Formula & Space group & System & Method & Remark & Result & expt. \\
\hline
CaCd$_{2}$O$_{3}$ & No. 164 & - & MACE-MPA-0 (machine-learned potential) & - & formation energy -1.82 eV/atom & - \\
Rh$_{4}$NiAu & No. 123 & - & PBEsol & without LO-TO splitting & ω$_{max}$(Γ) 246 cm^-1 & - \\
hafnium monoboride (HfB) & No. 63 & on the lattice of NbB & rSCAN & - & computed band-gap energy 0.00 eV & unstrained HfB (phase not stated): band gap = 0 eV (a metal, no gap) \\
Sr$_{2}$LaHfO$_{6}$ & No. 12 & - & OFR2 & - & volume 15.4 Å^3/atom & - \\
MgK$_{2}$ZnH$_{4}$F$_{2}$ & No. 139 & - & PBEsol & - & electron effective mass 0.39 m_0 & - \\
Zr$_{5}$MoSi$_{4}$ & No. 83 & - & r²SCAN+SOC & - & volume 17.9 Å^3/atom & - \\
Sc$_{3}$Ru$_{2}$Cu & No. 65 & - & HSE06 & - & computed band-gap energy 0.00 eV & - \\
Sr2MgZn & R3m & - & HSE06 & - & formation energy -0.04 eV/atom & - \\
TaIr$_{3}$ & No. 194 & - & vdW-DF3-opt1 & - & volume 14.8 Å^3/atom & TaIr3 (Pm-3m): volume = 14.70 Å³/atom (diffraction) \\
L21 TiPd$_{2}$In & - & - & BEEF-vdW & - & formation energy -0.53 eV/atom & - \\
BaLa$_{2}$SnO$_{6}$ & No. 146 & - & r2SCAN & without LO-TO splitting & ω$_{max}$(Γ) 568 cm^-1 & - \\
CaScNi2As2 & P-3m1 & - & PBEsol & - & volume 17.1 Å^3/atom & - \\
Mg2GeSiAs4 & I-4 & - & PBEsol & - & frequency of the lowest Γ-point optical mode (negative values denote imaginary frequencies) 66.97 cm^-1 & - \\
cadmium(II) oxide (CdO) & No. 87 & - & PET-OMAD-S (machine-learned potential) & without LO-TO splitting & ω$_{max}$(Γ) 525 cm^-1 & CdO (rocksalt, Fm-3m): highest zone-centre phonon = 262 cm⁻¹ (infrared measurements) \\
Lu4CS2 & Cmmm & - & HSE06 & - & volume 20.8 Å^3/atom & - \\
Sr3CaCl8 & I4/mmm & - & r2SCAN & - & frequency of the lowest Γ-point optical mode (negative values denote imaginary frequencies) 33.62 cm^-1 & - \\
InGeGaTe$_{3}$ & No. 107 & +2% biaxial strain in the (100) plane & r2SCAN & - & frequency of the lowest Γ-point optical mode (negative values denote imaginary frequencies) -83.05 cm^-1 & - \\
CsRbH$_{2}$Br$_{4}$ & No. 97 & - & vdW-DF3-opt2 & - & volume 31.6 Å^3/atom & - \\
SrMg$_{2}$In & No. 216 & - & rSCAN & - & computed band-gap energy 0.00 eV & - \\
Rb$_{2}$SF$_{4}$Br$_{2}$ & No. 139 & - & vdW-DF3-opt2 & - & G$_{VRH}$ 3.89 GPa; Young's modulus E in the Hill approximation 10.90 GPa; c$_{11}$ 33.20 GPa; c$_{12}$ 9.33 GPa; c$_{13}$ 12.79 GPa & - \\
NaGaP$_{2}$Se$_{3}$S$_{3}$ & No. 1 & - & mTASK & - & electron effective mass 0.77 m_0 & - \\
La2AsBi & R-3m & - & HSE06 & - & DOS within ~0.2 eV of E$_{F}$ 0.088 states/eV per atom; G$_{VRH}$ 36.27 GPa; Young's modulus E in the Hill approximation 90.56 GPa; c$_{11}$ 103.9 GPa; c$_{12}$ 31.62 GPa; c$_{13}$ 43.46 GPa & - \\
KNa$_{4}$CuO$_{2}$Se & No. 123 & +3% uniaxial strain along [001], other dimensions held & PBEsol & without LO-TO splitting & ω$_{max}$(Γ) 621 cm^-1 & - \\
ordered Cd$_{0.2}$Zn$_{0.8}$O & No. 160 & - & r2SCAN & - & electron effective mass 0.14 m_0 & - \\